Task: estimate the HSE06 result for BaLa2Ni in R3m.
Answer: calculated bandgap energy 0.00 eV

In the lab, MoSe2 (3-layer polytype, R3m) shows an optical gap of 1.51 eV (nanostructure, 2 layers, photoluminescence).
Task: estimate the B1WC result for 3R-molybdenum diselenide (-0.75% uniaxial strain along [11-20]).
Answer: calculated bandgap energy 1.58 eV

Task: estimate the TPSSh result for Cd₂Mg₄Se₅Te in P1 (+1% uniaxial strain along [001]).
Answer: calculated bandgap energy 2.54 eV

Q: What does HISS give for Ca₂Sb in P4/nmm (on the lattice of Y2Sb)?
A: The calculated bandgap energy is 0.00 eV.

Task: estimate the PBEsol+SOC result for CMgZr₂ in R-3m.
Answer: calculated bandgap energy 0.00 eV

Q: What does AM05+U give for BiEr₂Te in R-3m?
A: The calculated bandgap energy is 0.00 eV.

Q: What does GFN1-xTB (tight binding) give for AlB3P4 in Cm (-0.8% biaxial strain in the (010) plane)?
A: The calculated bandgap energy is 0.72 eV.

Task: estimate the HSE06 result for Ga5AlN6 in Cmmm.
Answer: calculated bandgap energy 2.02 eV

Task: estimate the HSE06 result for InScAl2Sb4 in I-4 (on the lattice of InGaAl2Sb4).
Answer: calculated bandgap energy 1.47 eV

Q: What does HSE06 give for As₂In₃S in P-3m1?
A: The calculated bandgap energy is 0.00 eV.

In the lab, SrNiSn3 (I4mm) shows a band gap of 0 eV (a metal, no gap).
Q: What does r²SCAN+SOC give for SrNiSn3 in I4mm?
A: The calculated bandgap energy is 0.00 eV.

Q: What does LC-ωPBE give for antifluorite lithium telluride (-1.5% biaxial strain in the (001) plane, other dimensions held)?
A: The calculated bandgap energy is 7.24 eV.

Measurements on unstrained ZnO (adamantine, P63mc) find a band gap of 3.3 eV (300 K).
Q: What does HSE06 give for ZnO (zinc(II) oxide) (+1.2% biaxial strain in the (10-10) plane)?
A: The calculated bandgap energy is 2.44 eV.

Task: estimate the PBEsol result for BaPbWO6 in P312 (at 6 GPa).
Answer: calculated bandgap energy 1.36 eV

Q: What does LDA give for MoPtS₂Se₂ in P-6m2?
A: The calculated bandgap energy is 0.00 eV.

Task: estimate the r²SCAN result for Ag₃BiMg₂O₆ in C2/m.
Answer: calculated bandgap energy 0.65 eV

Task: estimate the r²SCAN result for Se₃Sr in P-42₁m.
Answer: calculated bandgap energy 1.40 eV

Q: What does HSE06 give for BeSeTeZn in P3m1 (at 1 GPa)?
A: The calculated bandgap energy is 2.35 eV.

Task: estimate the HSE06 result for Hg₄MgSTe₄ in I-4m2 (at 4.5 GPa).
Answer: calculated bandgap energy 0.73 eV

Q: What does HSE06 give for Al₂In₃PSb₄ in R3m (+2% biaxial strain in the (0001) plane)?
A: The calculated bandgap energy is 0.25 eV.

Q: What does r²SCAN0 give for CdHg3Te4 in I-42m (+6.75% shear strain between [001] and [110]) (remark: doubtful)?
A: The calculated bandgap energy is 0.81 eV.

Q: What does rSCAN give for Ag₂In₂Se₃Te in C2?
A: The calculated bandgap energy is 0.41 eV.

Task: estimate the HSE06 result for Sb₃SiTi₂ in P-4m2.
Answer: calculated bandgap energy 0.00 eV

Q: What does HSE06 give for AsIrLaO in P4/nmm?
A: The calculated bandgap energy is 0.00 eV.

Task: estimate the GLLB-SC result for BaBi₂Sr₂ in P-3m1.
Answer: calculated bandgap energy 1.97 eV

Q: What does r²SCAN give for Ir₂Nb in Cmcm?
A: The calculated bandgap energy is 0.00 eV.

Experiment gives Si0.5Ge0.5 (alloy, amorphous) an optical gap of 1.43 eV (film, hydrogenated a-Si,Ge:H, about 50 at.% Ge, magnetron sputtered, Tauc plot).
Q: What does GFN1-xTB (tight binding) give for zinc-blende Si₀.₅Ge₀.₅ (+1.5% uniaxial strain along [110])?
A: The calculated bandgap energy is 0.26 eV.

Task: estimate the HSE06+D3(BJ) result for ordered GaTe₀.₂₅S₀.₇₅ in P3m1 (-0.75% biaxial strain in the (0001) plane).
Answer: calculated bandgap energy 0.79 eV

Q: What does HISS give for half-Heusler CuMgSb?
A: The calculated bandgap energy is 0.00 eV.

Task: estimate the r²SCAN result for Au₃BiSb₂Sn₆ in C2/m (-0.75% uniaxial strain along [001]).
Answer: calculated bandgap energy 0.00 eV

Task: estimate the PBEsol result for Co₂VZn in P4/mmm (+3% shear strain between [110] and [001]).
Answer: calculated bandgap energy 0.00 eV

Q: What does PBEsol give for Cd2Sc3InO8 in R-3m (-3.6% biaxial strain in the (0001) plane, other dimensions held)?
A: The calculated bandgap energy is 2.67 eV.